Computed values

Experimentally, LaCo2As2 (I4/mmm) has a volume of 17.21 Å³/atom (298 K, diffraction). SevenNet-l3i5 (machine-learned potential) predicts that LaCo₂As₂ in I4/mmm has a cell volume per atom of 17.4 Å^3/atom.

r2SCAN gives Cs₄Mg₂Cd₂Sb₃As in Fmm2 (P = 1.5 GPa) a cell volume per atom of 33.4 Å^3/atom.

r2SCAN predicts that V4Te3Se5 in Pm has a cell volume per atom of 21.6 Å^3/atom.

r2SCAN gives Ti₂NbPt in Ama2 a cell volume per atom of 16.3 Å^3/atom.